Computed values

| formula | symmetry | system | experimental value | method | remark | result |
|---|---|---|---|---|---|---|
| SnPb3S4 | Cmmm | at 6 GPa | - | CHGNet 0.3.0 (machine-learned potential) | - | V/N 24 A^3/atom |
| orthorhombic LaTiSi₂ | Pmn2₁ | +0.5% biaxial strain in the (001) plane | - | PBEsol | - | V/N 20 A^3/atom |
| Ga2Al2NP3 | Fmm2 | - | - | GFN1-xTB (tight binding) | - | energy relative to the C2 ordering 3.206 meV/atom |
| hexagonal ZrSiC₂ | P6₃mc | - | - | r2SCAN | - | calculated E_gap 1.0 eV |
| tetragonal BaTi₃O₆ | P4/mmm | - | - | r2SCAN | - | calculated E_gap 0.0 eV |
| cubic Ni₂MgGe | Fm3̄m | - | - | PBE | - | D(E) averaged from about 0.2 eV below to about 0.2 eV above EF 0.519 states/eV per atom; average vF 5.921 10⁵ m/s; polycrystalline shear modulus in the Voigt-Reuss-Hill approximation 30.43 GPa; Young's modulus E in the Hill approximation 84.15 GPa; elastic tensor component C11 140.2 GPa; elastic tensor component C12 109.2 GPa |
| zinc blende Si₀.₅Ge₀.₅ | - | - | - | r2SCAN | - | calculated minimum vertical band gap 2.082 eV |
| cubic YPb₃ | Pm3̄m | - | - | MACE-MPA-0 (machine-learned potential) | - | longitudinal sound velocity vl (polycrystalline) 2.530 km s⁻¹; polycrystalline transverse sound velocity 1.109 km s⁻¹; θD from the mean sound velocity 121.1 K |
| orthorhombic In₃BP₂As₂ | Pmm2 | - | - | PBEsol | - | lowest ω_opt(Γ) (< 0 if imaginary) 48.94 cm⁻¹ |
| orthorhombic TiPO₄ (titanium(III) orthophosphate) | Cmcm | -0.5% biaxial strain in the (010) plane | - | PBEsol | doubtful | D(E) averaged from about 0.4 eV below to about 0.4 eV above EF 0.265 states/eV per atom |
| rhombohedral CsGeCl3 | R3m | +0.75% uniaxial strain along [1-100] | - | HSE06@PBE | - | calculated E_gap 2.8 eV |
| tetragonal SnCSi₆ | P4̄2m | - | - | MACE-MPA-0 (machine-learned potential) | - | formation energy 0.2 eV per atom |
| hexagonal W₂TaSnS₈ | P6̄m2 | - | - | rev-vdW-DF2 | - | formation energy -0.8 eV per atom |
| trigonal Pb₂SbAsTe₅ | P3m1 | - | - | optB88-vdW | - | V/N 34 A^3/atom |
| In₂ScSbSe₂Te₄ | - | nanosheet | - | GLLB-SC | - | calculated E_gap 0.5 eV |
| hexagonal Nb₄C₃Hf | P6₃/mmc | -1.5% biaxial strain in the (0001) plane | - | RPBE | - | calculated E_gap 0.0 eV |
| trigonal Ta₄WVC₆ | P3m1 | - | - | PBEsol | - | D(E) averaged from about 0.4 eV below to about 0.4 eV above EF 0.379 states/eV per atom |
| rhombohedral GaF₃ (gallium(III) fluoride) | R3̄c | on the lattice of AlF3 | unstrained GaF3 (rhombohedral, R-3c): band gap = 9.6 eV | PW91 | - | calculated E_gap 5.0 eV |
| tetragonal LiCdPO₄ | I4̄ | +0.8% biaxial strain in the (110) plane | - | PBE | - | out-of-plane strain normal to (110) -0.829 % |
| Mn2PtPd | Pmmm | - | - | PBE | doubtful: the run may have ended in a false, metastable or unconverged electronic or spin state | D(E) averaged from about 0.4 eV below to about 0.4 eV above EF 0.511 states/eV per atom |
| Mo2SbS2 | P21/m | -3% biaxial strain in the (001) plane | - | PBEsol | - | D(E) averaged from about 0.2 eV below to about 0.2 eV above EF 0.332 states/eV per atom; strain energy per atom 21.47 meV/atom; mean in-plane stress (negative in compression) -6.235 GPa |
| CuAu-ordered Ga2AsSb | P-4m2 | - | - | PBEsol | doubtful | V/N 26 A^3/atom |
| antifluorite Li2Se | Fm-3m | - | volume = 18.05 Å³/atom (diffraction) | MS2 | - | V/N 18 A^3/atom |
| monoclinic TiSiN₂O | Cc | - | - | PBE0 | - | calculated E_gap 4.5 eV |